Within r2SCAN, CuIr3SiS7 (space group P63) is found to have a net magnetization of 0.0 μB per atom.
Within r2SCAN+rVV10, NaAgBr4 (space group P-1) is found to have a formation enthalpy of -0.7 eV atom⁻¹.
RbZn4SiSb2 (space group P4/mmm) was studied in r2SCAN+rVV10, where its net magnetization equals 0.0 μB per atom.
K3AlF6 (space group Fm-3m) was studied in HSE06, where its calculated smallest direct gap equals 8.83 eV.
Er4Pt7Al6 (space group Im-3m) was studied in PBE (remark: 4f moments left out), where its net magnetization equals 0.0 μB per atom.
Measurements on Tl4PbTe3 (I4/mcm) find a density of 9.07 g/cm³ (tetragonal, experimental density). Within PBE, Tl4PbTe3 (space group I4/mcm) is found to have a density ρ of 8.58 g/cm³, a ΔE vs. competing phases of -2 meV/atom and a cohesive energy (E_coh) of 2.61 eV atom⁻¹.
Within HSE06, Ra3Ho4O9 (space group R32) (remark: 4f levels left out) is found to have a calculated electronic band gap of 4.4 eV.
Within r2SCAN, KTcTlH9 (space group P3m1) is found to have a net magnetization of 0.0 μB per atom.
cubic Na3PSe4 was studied in HSEsol, where its calculated smallest direct gap equals 2.04 eV, its density ρ equals 3.64 g/cm³ and its ΔE vs. competing phases equals -26 meV/atom.
NaBSe2 (space group Pmna) was studied in r2SCAN, where its net magnetization equals 0.0 μB per atom.
In experiments on P (Cmce), the volume is 19.03 Å³/atom (293 K, diffraction). P (space group R-3m) was studied in optB86b-vdW, where its atomic volume equals 17 Å^3/atom.
Within HSE06, KVMoO6 (space group P-1) is found to have a calculated electronic band gap of 4.1 eV.
GeS2 (space group C2/m) was studied in PBE, where its net magnetization equals 0.0 μB per atom.
Within r2SCAN+U, K2Ni3F12 (space group R-3m) (remark: the magnetic order is undecided) is found to have a net magnetization of 0.1 μB per atom.
BaAg2SnS4 (space group I222) was studied in DD-r2SCANH with spin-orbit coupling, where its DD-r2SCANH minimum direct gap minus fundamental gap equals 0.61 eV.
Experiment gives FeSbO4 (rutile, P42/mnm) a density of 6 g/cm³ (powder). Within r2SCANh, FeSbO4 (space group I41md) is found to have a calculated smallest direct gap of 2.86 eV and a density ρ of 6.12 g/cm³.